Crystal; Space group; Case; Method; Remark; Result; experiment
Ti₃WGeSi₇; P2; neutral Ti monovacancy (next to 10 Si, 2 Ti and 2 W), 36-atom cell; BEEF-vdW; -; density of states within about 0.4 eV of the Fermi level 0.353 states/eV per atom; -
Au₈CuIn₂; Immm; -; mBEEF; -; density of states within about 0.4 eV of the Fermi level 0.315 states/eV per atom; -
HfNi2Si2; I4/mmm; Pd substituting for Si, 25% Pd; HSE06; -; density of states within about 0.4 eV of the Fermi level 0.517 states/eV per atom; -
alpha-PbO2-type GeO₂; -; substitutional Be on the Ge site, 1 in 16; PET-OMat-S (machine-learned potential); -; substitution energy 2.1 eV; -
Ta₂NbV₂N₅; P3m1; neutral Nb antisite on the Ta site (site 2 of 2), 40-atom cell, from the pure elements; HSE06; doubtful: it includes the strain energy of another functional's geometry; formation energy 0.0 eV; -
Sr2IrInO6; C2/m; -; vdW-DF2; -; "density of states within about 0.4 eV of the Fermi level 0.460 states/eV per atom; spin polarisation near the Fermi level -44.17 %; largest spin moment on one atom 0.982 μB"; -
Ca₂SnBiO₆; R3; neutral Ca monovacancy (site 1 of 2), 30-atom cell; PBEsol; -; density of states within about 0.4 eV of the Fermi level 0.121 states/eV per atom; -
InGaZnO₄; R3m; neutral interstitial S atom, 28-atom cell; mBJ; -; "calculated widest gap near the Fermi level 2.793 eV; calculated gap between filled and empty levels 2.793 eV"; undoped InGaZnO4 (R-3m): band gap = 3.27 eV (powder, optical gap)
Sr₂TiRuO₆; Fm-3m; substitutional Bi on the Ru site, 1 in 4; r²SCAN; -; "lattice constant a 7.957 Å; mean distance from the doped site to its 6 nearest neighbours 2.251 Å; change in volume per atom 4.880 %"; -
(010)-oriented La₄N₂O₃ surface; C2/m; 5.5 Å film; PBEsol; -; ionization potential 2.9 eV; -
BiSBr; P2₁/m; 2D sheet, 3 layers; LDA; -; ionization potential 6.9 eV; -
RuAsSe; P2₁; -; LDA; -; hole mass (harmonic mean over directions) 0.824 m_e; -
Ag10CuAu3; Pm; -; PET-OMat-S (machine-learned potential); -; volume 17 Å³/atom; -
(110)-oriented Zn₂ZrGe₂ surface; Cmcm; 11.2 Å film; PBEsol; -; surface energy 1.4 J/m2; -
Heusler FeCo₂Ge; -; substitutional As on the Fe site, 1 in 8; r²SCAN; -; "lattice constant a 5.725 Å; mean distance from the doped site to its 8 nearest neighbours 2.470 Å; change in volume per atom 1.116 %"; -
Sn₅Te₇; P-3m1; substitutional P on the Te site (site 1 of 4), 1 in 21; MS1; doubtful: it includes the strain energy of another functional's geometry; substitution energy 1.0 eV; -